DFT results

According to r²SCAN+rVV10, C₆H₂₃N₃NiO₇Se [P1̄, #2] has a maximum atom-resolved spin moment of 1.641 μB.
At the vdW-DF2 level, CrSiO₃ [Pmma, #51] (moments aligned in the same direction) shows a maximum atom-resolved spin moment of 3.575 μB.
When MnC2N2S2 (C2/m) is measured, the ordered moment is 4.02 μB (for Mn, 1.5 K, neutron powder diffraction). At the LDA level, MnC₂N₂S₂ [C2/m, #12] (moments aligned in the same direction) shows a maximum atom-resolved spin moment of 4.186 μB.
At the DSH level, the barium vanadium iodide BaVI₄ [P2/m, #10] shows a maximum atom-resolved spin moment of 2.741 μB.
According to PBE0, BaMnBi2O8 [C2/m] has a maximum atom-resolved spin moment of 2.920 μB.
According to optB88-vdW+SOC, the barium vanadium fluoride BaVF₆ [R3̄, #148] has a maximum atom-resolved spin moment of 0.940 μB and a magnitude of the largest atomic orbital magnetic moment of 0.076 μB.
According to LDA+U, La2NiPtO6 [C2/m] (spins parallel) has a maximum atom-resolved spin moment of 1.663 μB.
At the BEEF-vdW level, the strontium ruthenium iron oxide Sr₂RuFeO₆ [C2/m, #12] (-0.5% uniaxial strain parallel to [100]) (remark: doubtful: the result may owe much to the strain of another method's geometry) shows a maximum atom-resolved spin moment of 3.718 μB.
According to HSE06, CaFeOS [Cmc2₁, #36] has a maximum atom-resolved spin moment of 3.535 μB.
When Ba2FeF6 (I4/mmm) is measured, the ordered moment is 3.46 μB (for Fe, 4.2 K). At the HSE06 level, the barium iron fluoride Ba₂FeF₆ [I4/mmm, #139] (↑↓↑↓ spin stacking of (001) planes) shows a maximum atom-resolved spin moment of 3.719 μB.
According to PBEsol+SOC, NdOI [P4/nmm, #129] has a maximum atom-resolved spin moment of 2.837 μB and a magnitude of the largest atomic orbital magnetic moment of 2.322 μB.
According to MS1, triuranium octaoxide (U₃O₈) [Cmmm, #65] has a maximum atom-resolved spin moment of 0.816 μB.
In the lab, unstrained La2NiO4 (phase not stated) shows an ordered moment of 1.68 μB (for Ni, neutron diffraction). According to HSE06, the lanthanum nickel oxide La₂NiO₄ [I4/mmm, #139] (+1.5% uniaxial strain parallel to [001]) (remark: not the ground state) has a maximum atom-resolved spin moment of 1.718 μB.
According to HSE12, Cs2FeBrF6 [I4/mmm] (-1.2% uniaxial strain along [110]) has a maximum atom-resolved spin moment of 4.361 μB.
At the LDA level, Co2Ir2NiAg [Amm2] (spins parallel) shows a maximum atom-resolved spin moment of 1.545 μB.
At the HSE06 level, the rubidium lithium chromium iodide Rb₂LiCrI₆ [P3̄m1, #164] (ε_biax = -1.5% in the (0001) plane) shows a maximum atom-resolved spin moment of 3.157 μB.
At the HSE06 level, the cadmium iridium fluoride CdIrF₆ [R3̄, #148] shows a maximum atom-resolved spin moment of 0.632 μB.
According to HSE06, the cesium rubidium rhodium oxide CsRb₂RhO₄ [I4̄m2, #119] has a maximum atom-resolved spin moment of 0.923 μB.
According to PBEsol, the potassium ruthenium iodide K₂RuI₆ [Fm3̄m, #225] has a maximum atom-resolved spin moment of 1.164 μB.
At the LDA level, the cesium titanium fluoride Cs₃TiF₆ [I4/mmm, #139] shows a maximum atom-resolved spin moment of 0.778 μB.
At the HSE06 level, HoIn₂O₄Cl [P4/mmm, #123] (in the unit cell of HoBi₂O₄Cl) shows a maximum atom-resolved spin moment of 3.962 μB.
At the LDA+U level, KRbU2O6 [Fm-3m] (+3% uniaxial strain along [111], other dimensions held) shows a maximum atom-resolved spin moment of 0.866 μB, an energy relative to the unstrained structure of 9.470 meV per atom and a uniaxial stress σ (positive in tension) of 6.329 GPa.
At the HSE03 level, intermetallic FeSnAl [I4mm, #107] (in the unit cell of FeGaAl) shows a maximum atom-resolved spin moment of 1.360 μB.
At the r2SCAN level, intermetallic Co₃Sn₂ [P4/mmm, #123] (in the unit cell of Co₃Ga₂) shows a maximum atom-resolved spin moment of 1.675 μB.
At the HSE06 level, Pu₂SOF₂ [P4̄m2, #115] (P4̄m2 configuration, 100% heteroatomic pairs) shows a maximum atom-resolved spin moment of 4.504 μB.
At the HSE06 level, Cu₄As₆N₁₂O [I4̄3m, #217] shows a maximum atom-resolved spin moment of 0.544 μB.
At the sX-LDA level, VPt₃Se₆Te₂ [P3m1, #156] shows a maximum atom-resolved spin moment of 2.175 μB.
According to HSE06, FeAu₃C₆N₆ [P3̄1m, #162] (remark: doubtful: the run may have ended in a false, metastable or unconverged electronic or spin state) has a maximum atom-resolved spin moment of 0.257 μB.
At the r2SCAN level, the gold copper iron oxide AuCuFe₂O₄ [P6̄m2, #187] shows a maximum atom-resolved spin moment of 4.100 μB.
At the HSE06 level, ordered VS₀.₅Se₁.₅ [Pmn2₁, #31] (ε_biax = +1.5% in the (001) plane) (remark: doubtful: the run may have ended in a false, metastable or unconverged electronic or spin state) shows a maximum atom-resolved spin moment of 1.494 μB.
At the PBEsol level, the lithium osmium fluoride LiOsF₆ [R3̄, #148] shows a maximum atom-resolved spin moment of 1.347 μB.
According to rVV10, C12H36Cl12O6S6Tc3 [P-1] (at 3 GPa) has a maximum atom-resolved spin moment of 2.108 μB.